At the PBEsol+D3(BJ) level, monoclinic AgSeO₃ (P2₁/m, monoclinic) (remark: doubtful: it includes the strain energy of another functional's geometry) shows a formation energy of -0.4 eV per atom.
At the r2SCAN level, hexagonal YGe₂ (P6/mmm, hexagonal) shows a volume of 22 Å³ per atom.
According to r2SCAN, cubic ordered CdTe₀.₇₅Se₀.₂₅ (P4̄3m, cubic) (biaxially strained by +1.6% in the (001) plane) has a volume of 34 Å³ per atom.
At the rev-vdW-DF2 level, monoclinic Zr₃S₃Se₂Te (Cm, monoclinic) (biaxially strained by -3% in the (001) plane) shows a density of states within about 0.2 eV of the Fermi level of 0.188 states/eV per atom, an energy relative to the unstrained cell of 16.73 meV/atom and a mean in-plane stress, positive in tension of -3.607 GPa.
At the PBEsol level, tetragonal YLu₂Au₃ (P4/mmm, tetragonal) shows a formation energy of -0.9 eV per atom.
According to MVS, L12 Ag₃In (uniaxial strain ε = +1.2% along [111]) has a density of states within about 0.2 eV of the Fermi level of 0.285 states/eV per atom and a mean Fermi velocity of 12.89 10⁵ m/s.
According to r2SCAN+D4, orthorhombic Au₂CdSiSe₄ (Pmn2₁, orthorhombic) has an electron effective mass of 0.50 electron masses.
In the lab, unstrained C13H12N2O2 (P-1) shows a volume of 10.06 Å³/atom (298 K, diffraction). At the r2SCAN+D4 level, C13H12N2O2 (P-1) (+2.4% biaxial strain in the (001) plane) shows a volume of 10 Å³ per atom.